compound	symmetry	functional	result	experiment
BaMo$_3$(BO$_3$)$_4$	No. 5	r²SCAN+U shifted to the HSE06 gap	refractive index at 589 nm at 39° to the c axis 1.93; refractive index along the b axis at 589 nm 2.02; 589 nm refractive index along an indicatrix axis inclined at 17° to a 2.04	-
tungsten molybdenum telluride (W$_3$MoTe$_8$)	No. 187	r²SCAN+rVV10	m$_e$* 0.67 m0	-
Fr2MgZn3F12	R-3m	r2SCAN meta-GGA	DOS at E$_F$ 0.27 per eV per atom	-
RbKAl$_2$Sn$_2$ intermetallic	No. 99	r2SCAN meta-GGA	CIELAB lightness L* 78; a* -5; b* value 7; C*$_{ab}$ 9	-
CaPuI6	R-3	r²SCAN+rVV10	formation energy -1.3 eV atom⁻¹	-
Ti	No. 69	r2SCAN meta-GGA	intensity reflection coefficient at 450 nm 48 %; intensity reflection coefficient at 550 nm 43 %; intensity reflection coefficient at 633 nm 50 %; intensity reflection coefficient at 650 nm 51 %	-
TiNbMo	I4mm	r2SCAN meta-GGA	plasma frequency 5.29 eV; rms electron group velocity at E$_F$ 3.69 ×10⁵ m/s; product of resistivity and mean free path 7.09 ×10⁻¹⁶ Ω m²; lowest plasma frequency ω$_p$ 3.76 eV; maximum plasma frequency 5.90 eV; resistivity × MFP along the best axis 5.85 ×10⁻¹⁶ Ω m²	-
yttrium ruthenium silicide (YRuSi)	No. 62	r2SCAN meta-GGA	V$_{zz}$(Si) 2.12 ×10²¹ V/m²; EFG asymmetry parameter η at the Si site 0.33	-
SnVCl6	P-31c	r²SCAN+U+rVV10	V$_{zz}$(Sn) 1.32 ×10²¹ V/m²; EFG asymmetry parameter η at the Sn site 0.09; V$_{zz}$(V) 0.32 ×10²¹ V/m²; EFG asymmetry parameter η at the V site 0.06; magnitude of C$_Q$(V) 0.406 MHz; V NQR frequency ν$_{NQR}$ (highest line) 0.087 MHz	-
lithium magnesium gold oxide (Li$_3$Mg$_2$AuO$_6$)	No. 12	r²SCAN shifted to the HSE06 gap	index of refraction at 589 nm for light polarized perpendicular to the ab-plane 2.17; index of refraction along a at a wavelength of 589 nm 2.29; refractive index along the b axis at 589 nm 2.30	-
UB2C	R-3m	r2SCAN meta-GGA	imaginary dielectric function ε$_2$ (interband only) at 3 eV 12; imaginary dielectric function ε$_2$ (interband only) at 5 eV 8.6	-
Pt$_2$AuZn$_7$ intermetallic	No. 156	r2SCAN meta-GGA	distance between the nearest platinum and zinc atoms 2.48 angstrom; distance between the nearest gold and zinc atoms 2.57 angstrom; NN Zn–Zn separation 2.58 angstrom	-
silver copper fluoride (Ag$_4$CuF$_6$)	No. 128	r2SCAN meta-GGA	distance between the nearest copper and fluorine atoms 1.86 angstrom; distance between the nearest silver and fluorine atoms 2.45 angstrom	-
potassium lithium protactinium sulfide (K$_2$LiPaS$_4$)	No. 10	r²SCAN+rVV10	electron density-of-states effective mass 14 m0; conduction band effective density of states N$_c$ at 300 K 1.3e+21 cm^-3; CB1–CB2 separation 0.05 eV; m$_h$* 2.6 m0; m*$_{DOS}$,h 5.2 m0; N$_v$ at 300 K 3e+20 cm^-3	-
MoRh$_2$ intermetallic	No. 62	r2SCAN meta-GGA	volume-normalized absorption cross section of a small nanosphere in water (400–700 nm) 6.2 μm²/μm³; volume-normalized absorption cross section of a small nanosphere in water (700–1350 nm) 2.4 μm²/μm³	-
FrClF$_4$	No. 71	r2SCAN meta-GGA	electron density-of-states effective mass 8.8 m0; conduction band effective density of states N$_c$ at 300 K 6.6e+20 cm^-3; CB1–CB2 separation 0.02 eV; m$_h$* 10 m0; m*$_{DOS}$,h 6.9 m0; N$_v$ at 300 K 4.6e+20 cm^-3	-
AgBC$_4$N$_4$	No. 215	r2SCAN meta-GGA	magnitude of C$_Q$(N) 3.62 MHz; N NQR frequency ν$_{NQR}$ (highest line) 2.72 MHz	-
palladium selenide (PdSe$_2$)	No. 60	r2SCAN meta-GGA	CIELAB lightness L* 76; a* 0.00; b* value 10; C*$_{ab}$ 10	-
TiNiPd intermetallic	No. 12	r2SCAN meta-GGA	magnitude of C$_Q$(Ni) 22.6 MHz; Ni NQR frequency ν$_{NQR}$ (highest line) 11.9 MHz; V$_{zz}$(Pd) -5.10 ×10²¹ V/m²; EFG asymmetry parameter η at the Pd site 0.64; magnitude of C$_Q$(Pd) 81.4 MHz; Pd NQR frequency ν$_{NQR}$ (highest line) 22.9 MHz	-
nickel palladium oxide (Ni$_3$PdO$_6$)	No. 146	r²SCAN+U	∂E$_g$/∂p 6.1 meV/GPa; computed dE_g/d ln V -1.24 eV; computed V(∂E$_g$^dir/∂V) -1.27 eV; d ln μ/d ln V of the magnetic moment μ 0.70; bulk modulus 204 GPa	-
scandium zirconium oxide (Sc$_4$Zr$_3$O$_{12}$)	No. 1	r2SCAN meta-GGA	average atomic basin volume of scandium from Bader analysis 8.5 Å^3; average atomic basin volume of zirconium from Bader analysis 10.0 Å^3; average atomic basin volume of oxygen from Bader analysis 13.2 Å^3	-
Na$_2$Tl$_2$B$_{10}$O$_{17}$	No. 15	r2SCAN meta-GGA	electron density-of-states effective mass 6.4 m0; conduction band effective density of states N$_c$ at 300 K 4.1e+20 cm^-3; CB1–CB2 separation 0.00 eV; m$_h$* 5.3 m0; m*$_{DOS}$,h 5.1 m0; N$_v$ at 300 K 2.9e+20 cm^-3	-
Na$_2$Ca$_3$Si$_3$O$_{10}$	No. 15	r2SCAN meta-GGA	formation energy -3.1 eV atom⁻¹	-
Ca8PtN4	F-43m	r2SCAN meta-GGA	avg. Bader charge (Ca) 1.35 e; avg. Bader charge (Pt) -1.78 e; avg. Bader charge (N) -2.06 e	-
sodium neptunium hafnium sulfide (Na$_2$NpHfS$_4$)	No. 10	r2SCAN meta-GGA	distance between the nearest hafnium and sulfur atoms 2.60 angstrom; distance between the nearest neptunium and sulfur atoms 2.78 angstrom; distance between the nearest sodium and sulfur atoms 2.80 angstrom	-
Ag$_2$CdSiSe$_4$	No. 121	r²SCAN+rVV10 shifted to the HSE06 gap	index of refraction at 589 nm for light polarized perpendicular to the c-axis 2.78; refractive index at 589 nm for light polarized along c 2.98	-
niobium ruthenium arsenide (NbRuAs)	No. 62	r2SCAN meta-GGA	electron occupation of the 4d subshell per niobium atom 4.3; centroid of the occupied Nb 4d PDOS (E$_F$ = 0) -2.87 eV; electron occupation of the 4d subshell per ruthenium atom 7.3; centroid of the occupied Ru 4d PDOS (E$_F$ = 0) -2.88 eV; electron occupation of the 4s subshell per arsenic atom 1.4; centroid of the occupied As 4s PDOS (E$_F$ = 0) -12.92 eV	-
Hf$_8$C$_4$N$_3$	No. 12	r2SCAN meta-GGA	imaginary dielectric function ε$_2$ (interband only) at 0.5 eV 40; imaginary dielectric function ε$_2$ (interband only) at 0.75 eV 32; imaginary dielectric function ε$_2$ (interband only) at 1 eV 31; imaginary dielectric function ε$_2$ (interband only) at 1.25 eV 23; imaginary dielectric function ε$_2$ (interband only) at 1.5 eV 16; imaginary dielectric function ε$_2$ (interband only) at 2 eV 14	-
RhPb intermetallic	No. 191	r2SCAN meta-GGA	volume-normalized absorption cross section of a small nanosphere in water (400–700 nm) 17 μm²/μm³; volume-normalized absorption cross section of a small nanosphere in water (700–1350 nm) 2.8 μm²/μm³	-
hafnium palladium silicide (Hf$_2$PdSi$_2$)	No. 127	r2SCAN meta-GGA	unscreened Drude ħω_p 2.82 eV; minimum unscreened plasma energy over polarizations 2.61 eV; lowest plasmon excitation energy 18.92 eV; opaque-surface solar absorptance α$_{sol}$ 48 %; visible transmittance T$_{vis}$ at a film thickness of 10 nm 27 %; width of the energy range where the principal components of Re ε differ in sign 0.00 eV	-
V$_2$RhIr intermetallic	No. 65	r2SCAN meta-GGA	modulus of rigidity (G) 121 GPa; Young's modulus E 313 GPa; lateral contraction ratio ν 0.29; calculated density 12.1 g/cc; bulk modulus 251 GPa; universal elastic anisotropy (A$_U$) 0.49	-
FePd$_3$ intermetallic	No. 139	r2SCAN meta-GGA	formation energy -0.2 eV atom⁻¹	FePd3 (Pm-3m): formation enthalpy = -63.99 kJ/mol (high-temperature direct synthesis calorimetry)